With Boltzmann equation in r2SCAN+rVV10, we obtain for ordered GeSe0.5S0.5 (Pmc21) (temperature: 300) an average lattice thermal conductivity at 300 K from the Boltzmann transport equation with r2SCAN of 4.84 W/(m K), a smallest eigenvalue of the κ_L tensor at 300 K (r2SCAN-BTE) of 1.59 W/(m K), an anisotropy factor κ_lat(max)/κ_lat(min) at T = 300 K from the BTE with the r2SCAN meta-GGA of 6.00, an average relative linewidth ⟨Γ/ω⟩ at 300 K from the r2SCAN phonon Boltzmann equation of 1.22 % and an off-diagonal share of the lattice thermal conductivity at 300 K from r2SCAN Boltzmann transport of 2.94 %.

Calculations on Al2Ce2Dy6Lu4O42Pt3Sn7 (P-3m1) with r2SCAN yield an elastic shear modulus of 102 GPa and a Young's modulus of elasticity of 262 GPa.

Calculations on FInO3Te (Pnma) with DD-r2SCANH with spin-orbit coupling yield a DD-r²SCANH E_g(min. direct) − E_g(fundamental) of 0.00 eV.

Calculations on CrMg7S8 (I4/mmm) (temperature: 300) with Boltzmann equation in the hybrid HSE06 yield a HSE06 average phonon linewidth-to-frequency ratio at 300 K of 1.9 %.

With HSE06, we obtain for MgNiO2 (P4/nmm) a Λ_50 at 300 K (phonon BTE, HSE06) of 120.8 nm and a Γ_4ph/Γ_total of heat-carrying modes (300 K, BTE, HSE06) of 6.1 %.

With Boltzmann equation in the hybrid HSE06, we obtain for O6SZn7 (R3) (temperature: 300) a HSE06-BTE ⟨κ_l⟩ at 300 K of 21.96 W/(m K), a HSE06 lattice thermal conductivity along the least conductive direction at 300 K of 21.8 W/(m K), a ratio of κ_L along the most conductive direction to that along the least conductive at 300 K (Boltzmann transport, HSE06) of 1.02, a mode-averaged relative phonon linewidth ⟨Γ/ω⟩ (HSE06 + BTE, 300 K) of 1.16 % and a fractional contribution of the wave-like channel to κ_ph at T = 300 K (BTE, HSE06 force constants) of 1.65 %.

Calculations on GaMnS4Sc (Pnma) with r2SCAN yield a B_0 of 64 GPa.

Calculations on O4SeTe (Ima2) with HSEsol yield a net spin moment of 0.00 μB per atom.

With r2SCAN, we obtain for O4SnTi (Pc) a mass per unit volume of 5.67 g/cc, a decomposition energy (negative if stable) of 20 meV atom⁻¹ and an atomization energy per atom of 5.80 eV atom⁻¹.

Calculations on ordered WTe0.5Se0.5S (Cm) with r2SCAN+rVV10 yield a net spin moment of 0.00 μB per atom.

Calculations on ordered InTa0.5Nb0.5O3 (R3) with HSE06 yield a formation enthalpy of -2.23 eV atom⁻¹.

With r2SCAN, we obtain for a (11-20) slab of Au2MgO3 (P6322) an electron work function of 6.00 eV.

Calculations on wurtzite GaSb (P63mc) with r2SCAN+rVV10 yield an atomic volume of 28.4 Å³ per atom.

With r2SCAN+rVV10, we obtain for BaBi4K3O12 (Im-3m) a formation enthalpy of -1.53 eV atom⁻¹.

With r2SCAN+rVV10, we obtain for LaBiSb (I4/mmm) a formation enthalpy of -0.86 eV atom⁻¹.

Calculations on Ba11Zr5Sb6O33 (R3m) with r2SCAN yield a calculated Kane energy at the minimum direct band gap of 0.05 eV.

Calculations on Ca3LaRh4 (R-3m) with MS2 yield a calculated energy band gap of 0.00 eV.

Calculations on Hf2Ta2C2AsP (P63mc) with HSE06, intrinsic part, bands filled at 300 K yield a HSE06 SHC of -629 ħ/e S/cm and a HSE06 intrinsic SHC for a spin current polarized along its flow direction of 241 ħ/e S/cm.

With r2SCAN, we obtain for MoRhSi (Pnma) a mass per unit volume of 9.01 g/cc, a decomposition energy (negative if stable) of 43 meV atom⁻¹, an atomization energy per atom of 5.83 eV atom⁻¹ and a DOS at E_F of 0.25 per eV per atom.

With r2SCAN, we obtain for Ba2HfO8Si2 (P4bm) a formation enthalpy of -3.35 eV atom⁻¹.

Calculations on TeO2 (P-421m) (element: O) with harmonic phonons in HSE06+D3 (as a correction to r2SCAN+rVV10's) yield a minimum Γ-point optical mode frequency with the HSE06 hybrid functional (imaginary modes negative) of 97 1/cm, a highest Γ-point phonon frequency without LO-TO splitting (HSE06) of 819 1/cm, a minimum phonon frequency over cell-doubling q-points from HSE06 (negative values denote imaginary frequencies) of 31 1/cm, a wavenumber of the largest imaginary mode at the HSE06 level (written as negative, 0 if absent) of 0 1/cm, a maximum phonon frequency (HSE06) of 842 1/cm and a HSE06 mean phonon frequency ⟨ω⟩ of 339 1/cm. In experiments on TeO2 (P41212), the highest zone-centre phonon is 786 cm⁻¹ (at 85 K, by Raman scattering, on a single crystal).

With r2SCAN+rVV10, we obtain for As2Te2W (R3m) a formation enthalpy of -0.04 eV atom⁻¹.

With HSE06, we obtain for GePbSnTe3 (Cm) a calculated energy band gap of 0.76 eV.

With r2SCAN+U, we obtain for FeO12P3Zr2 (R-3c) a formation enthalpy of -2.82 eV atom⁻¹.